Calculated properties

AuCa3 (010) [Pnma, #62], 9.7 Å thick layer by PET-OMat-S (machine-learned potential) -> surface energy γ 0.4 J m⁻²
Cs2FI (100) [P4/mbm, #127], 8.7 Å thick layer by PET-MAD-S 1.6 (machine-learned potential) -> surface energy γ 0.1 J m⁻²
Co4Ir (100) [C2/m, #12], 7.3 Å thick layer by PBE -> total magnetic moment per atom 1.4 μB per atom
AgSrAs (11-20) [P6_3/mmc, #194], 4.4 Å thick layer by LDA -> surface energy γ 1.0 J m⁻²
ordered Mg0.5Cd0.5S0.5Se0.5 (11-20) [P3m1, #156], 4.2 Å thick layer by HSE06@PBE -> calculated direct gap E_g,dir 3.603 eV
Pb6S3SeTe2 (100) [C2/m, #12], 19.8 Å thick layer by HSE06 -> ionisation energy 4.9 eV
ordered W0.5Mo0.5Si2 [C2/m, #12] by PET-MAD-S 1.6 (machine-learned potential) -> K_0 196 GPa
PtIr [R-3m, #166], neutral Pt vacancy (VPt), 32-atom host supercell by MS2 -> density of electronic states g(E) within roughly 0.4 eV on either side of the Fermi level 1.258 states/eV per atom
HgBaGeSe4 [Ama2, #40], B-for-Ge substitution (BGe), site fraction 1/4 by HSE06@PBE -> calculated maximum gap around the Fermi energy 1.158 eV, calculated energy gap between occupied and unoccupied states 0.794 eV, total spin magnetic moment of the cell 1 μB, largest local spin magnetic moment μ_spin 0.189 μB; vs experimental value: undoped HgBaGeSe4 (Ama2): band gap = 2.49 eV (powder)
GaAl2P2As (010) [Imm2, #44], 5.9 Å thick layer by PBEsol -> ionisation energy 5.2 eV
WZrC2 (11-20) [P-6m2, #187], 9.3 Å thick layer by PBE -> density of electronic states g(E) within roughly 0.2 eV on either side of the Fermi level 0.535 states/eV per atom
Bi6TeSe5 [P3m1], Cl substituting for Se (site 4 of 5), 1 in 15 by PBE+D3(BJ) -> lattice parameter along the a axis 4.281 Å, c lattice constant 22.67 Å, average nearest-neighbor distance at the 3-coordinate dopant site 2.947 Å, relative variation of the volume per atom 0.645 %
ordered InTe0.25Se0.5S0.25 [Pm, #6], sheet, 1 layer thick by PBEsol+D3(BJ) -> formation energy from the elements -0.3 eV per atom
ordered Mg0.5Zn0.5O [Pm, #6], N-for-O substitution (NO) (site 6 of 8), 6.25% N substitution by PBE -> lattice parameter along the a axis 5.685 Å, b-axis length 3.325 Å, c lattice constant 10.46 Å, average nearest-neighbor distance at the 4-coordinate dopant site 2.025 Å, relative variation of the volume per atom 0.631 %
ordered In0.2Al0.5Ga0.3Sb [Pm, #6] by PBE+D3(BJ) (remark: doubtful: it includes the strain energy of another functional's geometry) -> formation energy from the elements -0.1 eV per atom
NaBaLi4Si2 [Pmm2, #25], Ga-for-Li substitution (GaLi) (site 2 of 2), 25% Ga substitution by PBE -> lattice parameter along the a axis 4.502 Å, b-axis length 5.994 Å, c lattice constant 6.653 Å, average nearest-neighbor distance at the 6-coordinate dopant site 2.712 Å, relative variation of the volume per atom -2.511 %
willemite-II Si3N4 [I-43d], In substituting for Si, 1 in 12 by rSCAN (remark: doubtful: it includes the strain energy of another functional's geometry) -> substitutional energy 5.0 eV
Al2B2PN3 [P-6m2, #187] by LDA -> average volume per atom 11 Å3/atom
Ti2N [Fddd] by SCAN -> calculated energy band gap 0.0 eV
BN, sheet by RPBE -> calculated maximum gap around the Fermi energy 4.551 eV, calculated energy gap between occupied and unoccupied states 4.551 eV
calcite-type FeBO3 [R-3c] by LDA -> largest local spin magnetic moment μ_spin 4.036 μB; vs experimental value: ordered moment = 4.7 μB (for Fe, 77 K)
ordered Si0.5Ge0.5 [Cmc2_1, #36] by PET-MAD-S 1.6 (machine-learned potential) -> average volume per atom 21 Å3/atom
chalcopyrite CdGeAs2 [I-42d], (110) surface, 6.4 Å film by PW91 -> ionisation energy 5.1 eV
In4O3Te3 (010) [Cm, #8], 8.3 Å thick layer by PBEsol -> CBM depth below vacuum 4.7 eV
ordered W0.5Mo0.5Se2 [Pmmn, #59], sheet, 2L by LAK -> ionisation energy 5.2 eV
VTi5C6 (010) [C2/m, #12], 4.5 Å thick layer by r2SCAN -> density of electronic states g(E) within roughly 0.2 eV on either side of the Fermi level 0.480 states/eV per atom
CrSBr [Pmmn, #59], sheet, 1 layer thick by HSE03 -> total magnetic moment per atom 1.0 μB per atom
ordered Ba0.5Sr0.5ZnGe [P-6m2, #187], neutral Ba vacancy (VBa), 24-atom host supercell by PBE -> average outward relaxation of the first-neighbor shell around the defect -0.017 Å, maximum host-atom displacement Δr_max 0.072 Å
hexagonal NiSe [P63/mmc], (10-10) surface, 12.5 Å film by PBE -> work function 5.0 eV
MgCaO4 [P2_1/c, #14] by PBEsol -> average volume per atom 11 Å3/atom
CaCuP [P63/mmc], (11-20) surface, 4.0 Å film by PBEsol -> ionisation energy 3.8 eV
Co4WTa [P-6m2, #187] by EAM (force field) -> G_Hill 68.90 GPa, E_VRH 186.1 GPa, elastic stiffness constant C11 313.0 GPa, elastic stiffness constant C12 158.3 GPa, elastic stiffness constant C13 150.7 GPa, elastic stiffness constant C33 319.0 GPa